| compound | space group | system | theory | remark | computed band gap [eV] | experiment |
|---|---|---|---|---|---|---|
| ZrMo2Se4Te2 | Cm | - | HISS+SOC | - | 0.00 | - |
| NaHSe | P4/nmm | fixed NaHS cell | LC-ωPBE | - | 8.42 | - |
| AgAuCl4 | C2/m | +4.5% [001] uniaxial strain, lateral dimensions fixed | PBEsol+D3(BJ) | - | 0.54 | - |
| TlAsP2S6 | P21 | - | M05 | - | 3.92 | - |
| ordered GaAs0.4P0.6 | I-4m2 | - | DFT (r2SCAN) | - | 1.64 | GaAs0.4P0.6 (alloy, F-43m): band gap = 2.1 eV (300 K) |
| Ba2MnAl2O6 | R-3m | - | DFT (PBEsol) | - | 0.00 | - |
| Sr2TiSnO6 | Fm-3m | - | HSEsol | - | 4.79 | - |
| KAlSiO4 | I-4 | (001)-plane biaxial strain: -0.5% | r2SCAN0 | - | 7.48 | - |
| Mn3FePd4 | P4/mmm | - | DFT (r2SCAN) | not the ground state | 0.00 | - |
| ordered Sn3Te0.5Se0.5 | Pmm2 | (010)-plane biaxial strain: +1.6% | TM | - | 0.00 | - |
| Sr2HgAsSb | Cmc21 | (001)-plane biaxial strain: +1% | DFT (r2SCAN) | - | 0.18 | - |
| Nb2Co2GaSb | I-42d | - | TM | - | 0.87 | - |
| ordered InP0.25As0.25Sb0.5 | C2 | - | hybrid DFT (HSE06) | - | 0.48 | - |
| Pb2GeO4 | P21/c | - | SCAN | - | 2.97 | - |
| cubic SrTiO3 | Pm-3m | +3% shear strain between [001] and [110] | SOGGA11-X | - | 5.40 | unstrained SrTiO3 (Pm-3m): band gap = 3.2 eV (powder, photoelectrochemical photocurrent spectrum) |
| CuAuSn8 | C222 | (010)-plane biaxial strain: +1.6% | v2-sregTM | - | 0.00 | - |
| BSe | R-3m | - | HSE12s | - | 2.70 | - |
| NaVN2 | Fd-3m | - | hybrid DFT (HSE06) | - | 1.31 | - |
| Ta2W3 | R-3m | -3% [0001] uniaxial strain | LAK | - | 0.00 | - |
| ZnSnAs2 | Pmm2 | - | hybrid DFT (HSE06) | - | 0.52 | ZnSnAs2 (I-42d): band gap = 0.67 eV |
| ordered CoSi0.5Ge0.5 | P21 | fixed Ru2SiGe cell | DFT (r2SCAN) | - | 0.00 | - |
| Mg4CdHgS6 | P2/m | - | DFT (r2SCAN) | - | 1.08 | - |
| C8H10 | Pbca | ε_biax = -4.5% in the (100) plane, all other strains zero | HSE06+D3 | - | 6.87 | - |
| Ti6AlGa2N3 | C2/m | - | DFT (PBEsol) | - | 0.00 | - |
| HfWTi2Si4 | Pmm2 | at 9 GPa | DFT (PBEsol) | - | 0.00 | - |
| Ti6PdIn | Pm-3 | pressurized to 1.5 GPa | hybrid DFT (HSE06) | - | 0.00 | - |
| Ca2IrNi3P4 | P-4m2 | - | r2SCAN+SOC | - | 0.00 | - |
| Hf2Zr4CoSn2 | Amm2 | - | DFT (PBEsol) | - | 0.00 | - |
| SiO2 | C2/m | - | PBE0 | - | 8.88 | SiO2 (phase not stated): band gap = 9.0 eV (300 K) |
| VSn4Te10 | P-3m1 | -2% uniaxial strain along [11-20] | rVV10 | - | 0.00 | - |
| ordered In0.125Al0.875As0.875P0.125 | Cm | (100)-plane biaxial strain: +3% | hybrid DFT (HSE06) | - | 1.96 | - |
| MgCd3Ga5 | Fmm2 | +1.2% shear strain between [100] and [001] | HSEsol | - | 0.00 | - |